First-principles data

Formula, Symmetry, Case, Functional, Computed minimum direct energy gap [eV], experiment
MgPbZnS3, Imm2, under an applied pressure of 6 GPa, DFT-PBE, 1.558, -
W4S7Se, P3m1, -, PBE+D3(BJ), 1.377, -
Mg2ZnO3, P-3m1, (0001)-plane biaxial strain: +1.5%, DFT-PBEsol, 3.018, -
trigonal Mg3Sb2, -, (0001)-plane biaxial strain: -1.5%, GW (G0W0 from PBEsol), 1.899, -
ordered Ba0.5Ca0.5HfO3, P4/mmm, keeping the BaSrHf2O6 lattice, DFT-PBEsol, 3.808, -
cubic LaAlO3, -, sheared by +3.38% between the [001] and [110] axes, DFT-PBE, 3.470, "unstrained LaAlO3 (rhombohedral perovskite, R-3c): band gap = 5.5 eV (single crystal, 300 K, VUV optical absorption)"
SbS2, C2/c, -, DFT-PBE, 0.533, -
cotunnite (PbCl2), Pnma, uniaxially strained by -1.6% along [100], HSE06@PBE, 4.998, "unstrained PbCl2 (orthorhombic, Pnma): band gap = 4.86 eV (5 K, from n=1 and n=2 excitons, assumed hydrogenic, exciton series)"